## FeGa3 (iron trigallide) in P4_2/mnm, no. 136
HSE06 results
calculated Eg^dir: 1.54 eV
calculated Eg (with SOC): 0.96 eV

## KSnSb in P63mc
HSE06+D3 results
calculated Eg^dir: 1.05 eV
calculated Eg (with SOC): 0.69 eV
mass density: 4.53 g/cm^3
formation energy with respect to competing phases: -31 meV atom⁻¹
measured: optical gap = 0.54 eV (from a Tauc plot for an indirect gap, at an unstated temperature, by diffuse reflectance)